Calculated properties

Within PBEsol, Pd2Te3 [C2/m] is found to have a volume of 23.0 Å³/atom. Within r²SCAN+rVV10, the (001) surface of YPo [Fm-3m] (9.4 Å film) is found to have a surface energy of 0.46 J/m2. Within PBEsol, the (100) surface of YRh2GaSi [P4/nmm] (8.1 Å film) is found to have a work function of 4.14 eV. Ge incorporated on the O sublattice (Ge_O) (site 2 of 2) in Ni4SrO8 [R-3m] (1 of 16 replaced) was studied in PBEsol (remark: doubtful: the cell isn't fully relaxed), where its density of states within about 0.4 eV of the Fermi level equals 0.453 states/eV per atom, its spin polarisation near the Fermi level equals 58.86 %, its net spin moment of the cell equals 2.01 μB and its largest spin moment on one atom equals 0.727 μB. The (0001) surface of Cu3Au2 [R-3m] (14.3-Å-thick slab) was studied in HSE06, where its density of states within about 0.2 eV of the Fermi level equals 0.248 states/eV per atom. Within r²SCAN+D3(BJ)-ATM, USeO5 [P21/m] is found to have a volume of 15.2 Å³/atom. As measured, it has a volume of 15.22 Å³/atom (diffraction). Within BEEF-vdW, Au3Te6BrCl2 [P1] is found to have a volume of 31.4 Å³/atom. Within r2SCAN, neutral interstitial N (N_i) in Ga2In3N5 [R3m] (30-atom simulation cell) is found to have a largest shift of a host atom of 0.695 Å.